DFT results

At the DFT (r2SCAN) level, ordered Na₀.₂₅Li₀.₇₅O (P1) (Cm order) (remark: doubtful: the cells may differ in a second way, such as a distortion that only some of them made, so their differences needn't come from the stated change) shows an average volume per atom of 10.1 Å³ per atom. According to DFT (r2SCAN), hexagonal NNi₃ (-2% uniaxial strain along [11-20]) has an average volume per atom of 9.6 Å³ per atom. At the DFT (PBEsol) level, PZr (P6₃/mmc) shows an average volume per atom of 18.6 Å³ per atom. In the lab, PZr (Fm-3m) shows a volume of 18.30 Å³/atom (diffraction). At the hybrid DFT (HSE06) level, Br₄PbTl₂ (C2/m) (-2.4% uniaxial strain along [100]) shows an average volume per atom of 37.8 Å³ per atom. According to DFT (PBEsol), Cu₅Sn₄ (I4/mmm) has an average volume per atom of 17.3 Å³ per atom. According to DFT (PBEsol), CHgMn₂ (R-3m) has an average volume per atom of 12.3 Å³ per atom. At the MACE-MPA-0 (machine-learned potential) level, Mg3Hg3Se2Te4 (P3m1) shows an average volume per atom of 33.3 Å³ per atom. According to DFT (r2SCAN), Ni5CoCu4Bi2 (Cm) (remark: doubtful: it relaxed to a cell whose proportions differ from the given one's by over 8%) has an average volume per atom of 13.3 Å³ per atom. According to PET-OMAD-S (machine-learned potential), ordered Ta₀.₅Nb₀.₅Rh₃ (P4/mmm) (-4.5% biaxial strain in the (001) plane) has an average volume per atom of 13.5 Å³ per atom. At the DFT (r2SCAN) level, CdNb₂O₆ (C2/m) (-1.2% biaxial strain in the (001) plane) shows an average volume per atom of 13.2 Å³ per atom. According to DFT (r2SCAN), Hf₂O₈Sr₂Zr (C2/m) has an average volume per atom of 15.2 Å³ per atom. According to PET-OMat-S+D3(BJ) (machine-learned potential), fcc Ar has an average volume per atom of 39.2 Å³ per atom. At the HSE12s level, AgAu₂Sn (P4/mmm) shows an average volume per atom of 19.3 Å³ per atom. According to PET-MAD-S 1.6 (machine-learned potential), BaRh2Sn (P63/mmc) has an average volume per atom of 25.5 Å³ per atom. According to DFT (PBEsol), CuF₆Sr₂ (Cmce) has an average volume per atom of 14.8 Å³ per atom. Experiment gives it a volume of 14.88 Å³/atom (diffraction). According to PET-OMat-S (machine-learned potential), tetragonal Be₁₂Ti has an average volume per atom of 8.6 Å³ per atom.